Simulation summary

According to DFT (r2SCAN), Se2 V1 (space group P4_2/mnm) (remark: doubtful: it relaxed to a cell whose proportions differ from the given one's by over 8%) has a magnetic moment of 0.35 μB/atom.
At the PBEsol+D3(BJ) level, C2H6Zn (space group P2_1/c) (P = 4 GPa) shows a hole mass (harmonic mean over directions) of 1.398 m_e.
At the PET-MAD-S 1.6 (machine-learned potential) level, cubic pyrochlore Ca2Ta2O7 (ε_[111] = +1.6%, uniaxial) shows a volume of 13.0 Å³/atom. When unstrained Ca2Ta2O7 (Fd-3m) is measured, the volume is 12.67 Å³/atom (diffraction).
At the PET-OMAD-S (machine-learned potential) level, Au1 Ga4 In1 Se8 (space group P-42m) shows a formation energy of -0.48 eV/atom.
According to hybrid DFT (HSE06), Co2Cu2Ni (space group P1) (remark: doubtful: it includes the strain energy of another functional's geometry) has an energy relative to the C2/m order of -7.152 meV/atom.
At the MACE-MPA-0 (machine-learned potential) level, Al1 Ga1 Nb2 Zr2 (space group Imma) shows a formation energy of -0.37 eV/atom.
According to hybrid DFT (HSE06), Ir1 Ru3 Si5 W1 (space group P4mm) has a formation energy of -0.53 eV/atom.
At the DFT (LDA) level, Cr1 Ni9 Rh2 (space group P4/mmm) shows a density of states within about 0.4 eV of the Fermi level of 1.847 states/eV per atom, a spin polarisation near the Fermi level of 7.46 % and a largest spin moment on one atom of 1.736 μB.
According to N12-SX, As4 Hg1 Mg1 Si2 (space group Aem2) (remark: doubtful: it includes the strain energy of another functional's geometry) has an energy relative to the I-4 order of 45.10 meV/atom.
According to rVV10, C10H6N2O4 (space group P-1) (P = 1.5 GPa) (remark: without LO-TO splitting) has a highest zone-center phonon of 3210 cm-1.
According to DFT-PBEsol, C2 Ni1 O6 Pb1 (space group R-3m) (remark: doubtful) has an electron effective mass of 1.67 m_e.
According to DFT-PBEsol, Co4 In3 Mg1 (space group P4/mmm) has a density of states within about 0.2 eV of the Fermi level of 0.576 states/eV per atom, a shear modulus (Hill average) of 72.17 GPa, a Young's modulus (Hill average) of 184.6 GPa, an elastic constant C11 of 199.0 GPa, an elastic constant C12 of 114.7 GPa and an elastic constant C13 of 104.8 GPa.
At the PET-OMAD-S (machine-learned potential) level, Bi1 Lu5 S4 (space group Immm) shows a lowest optical phonon at the zone centre (negative if imaginary) of -45.54 cm⁻¹.
According to LAK, B2 PdAl (space group Pm-3m) has a volume of 14.8 Å³/atom.
According to SevenNet-0 (machine-learned potential), Ge1 Hg1 Li2 S3 Se1 (space group P1) (ordered P1 structure with 50% unlike-atom pairs) has a volume of 23.0 Å³/atom.
According to r²SCAN+D3(BJ), F5 I1 (space group Cmc2_1) (remark: doubtful: two programs disagree under rev-vdW-DF2) has a volume of 15.6 Å³/atom. Measurements on F5 I1 (C2/c) find a volume of 15.91 Å³/atom (diffraction).